compound & symmetry & functional & total magnetic moment per atom [μ_B/atom] & experiment \\
\hline
EuGd2O4 & Cmcm & DFT-PBE & 0.00 & EuGd2O4 (Pnma): saturation moment per atom 3 μB (powder, in a saturating field, DC magnetization down to 2 K) \\
Ca3BN3 & Cmcm & DFT-r2SCAN & 0.00 & - \\
LiPO2F2 & P-421m & rev-vdW-DF2 & 0.00 & - \\
CaSc2O4 & Fd-3m & r2SCAN+U & 0.00 & - \\